Calculated properties

In8Te2Se5S, sheet, +3% uniaxial strain in its plane, at right angles to a shortest lattice vector | DFT (PBEsol) | ionization energy: 5.75 eV
Ag-In-Bi compound Ag3In3Bi2 [Pm], at 1.5 GPa | revTPSS (remark: doubtful: it relaxed to a cell whose proportions differ from the given one's by over 8%) | density of states within about 0.2 eV of the Fermi level: 0.372 states/eV per atom
β-GaN | PBE+D3(BJ) | calculated band gap: 1.57 eV; vs experiment: band gap = 3.3 eV (zincblende, direct)
KLiNb2O6 [R32] | DFT-LDA | mean electron effective mass: 0.47 m_e
KBr [F-43m] | WC+SOC | calculated band gap: 4.38 eV; vs experiment: KBr (rock salt, Fm-3m): band gap = 7.4 eV (mostly low-temperature values)
MnFeCo3Ni3 [P4mm] | MEAM (force field) | volume: 11.2 Å³/atom
ZrTiCo2Sb2 (zirconium titanium cobalt antimonide) [P-4m2] | PET-OMat-S+D3(BJ) (machine-learned potential) | lowest optical phonon at the zone centre (negative if imaginary): 108.8 cm⁻¹
ZnWO4 (zinc tungsten oxide) [F-43m] | GW (G0W0 from PBE) | calculated smallest direct gap: 6.954 eV
Ta2Nb3N5 (tantalum niobium nitride) [Immm] | r2SCAN meta-GGA | calculated band gap: 0.00 eV
YAlN2 (yttrium aluminum nitride) [P-4m2] | DFT (PBE) | static dielectric constant: 12.2
Nb2AlC MAX phase, +0.75% biaxial strain in the (0001) plane | DFT (PBE) | density of states within about 0.2 eV of the Fermi level: 0.410 states/eV per atom | energy relative to the unstrained cell: 1.560 meV/atom | mean in-plane stress, positive in tension: 2.269 GPa
Ta2O5 (tantalum oxide) [Pbam] | PET-OMat-S (machine-learned potential) | volume: 18.1 Å³/atom; vs experiment: Ta2O5 (Pmmm): volume = 12.73 Å³/atom (diffraction)
NiCr3C4 (nickel chromium carbide) [Pmmm] | PET-OMat-S (machine-learned potential) | volume: 8.4 Å³/atom
Au-Al compound Au2Al [P63/mmc] | DFT (PBEsol) | formation energy: -0.30 eV/atom; vs experiment: Au2Al (γ): formation enthalpy = -104.7 kJ/mol
Li2NbTaSe6 (lithium niobium tantalum selenide) [R-3], on the lattice of Li2NbBiSe6 | DFT (PBE) (remark: doubtful: it relaxed to a cell whose proportions differ from the given one's by over 8%) | calculated band gap: 0.00 eV
Ge3Si7 [R3m] | DFT (PBEsol) | mean electron effective mass: 0.26 m_e
Cs4ZnCl6 [Im-3m], at 1.5 GPa | PET-MAD-S 1.6 (machine-learned potential) | volume: 38.0 Å³/atom
MgZn2Se3 (magnesium zinc selenide) [P3m1] | DFT-LDA | mean electron effective mass: 0.11 m_e
Ta2W3CN4 [Amm2], +0.5% uniaxial strain along [001] | DFT (PBEsol) | longest distance from C to its first shell of neighbours: 2.228 Å | mean transverse strain: -0.105 %
Mg4PbP2Sb2 [P4/mmm] | r2SCAN meta-GGA | formation energy: -0.31 eV/atom
HfTiSi2 (hafnium titanium silicide) [Pmm2] | DFT (PBE) (remark: doubtful: it includes the strain energy of another functional's geometry) | formation energy: -0.48 eV/atom
rutile MnF2 [P42/mnm] | PET-OMat-S (machine-learned potential) | shear modulus (Hill average): 29.13 GPa | Young's modulus (Hill average): 78.08 GPa | Poisson's ratio (Hill average): 0.340 | longitudinal speed of sound in a polycrystal: 5.681 km/s | transverse speed of sound in a polycrystal: 2.796 km/s | elastic Debye temperature: 389.6 K; vs experiment: shear modulus = 31.65 GPa (rutile, 300 K, Hill average of single-crystal constants, pulse ultrasonic), Poisson's ratio = 0.346 (rutile, 298 K, Hill average from single-crystal elastic constants, ultrasonic pulse), longitudinal speed of sound = 5.779 km/s (rutile, 300 K, Hill average of single-crystal constants, pulse ultrasonic), transverse speed of sound = 2.841 km/s (rutile, 300 K, Hill average of single-crystal constants, pulse ultrasonic), Debye temperature = 367 K (rutile, from elastic constants)
HfWN2 (hafnium tungsten nitride) [P3m1] | DFT (PBEsol) | formation energy: -0.78 eV/atom
Y2TiAlO6 (yttrium titanium aluminum oxide) [Fm-3m] | DFT (PBEsol) | net magnetic moment: 0.04 μB/atom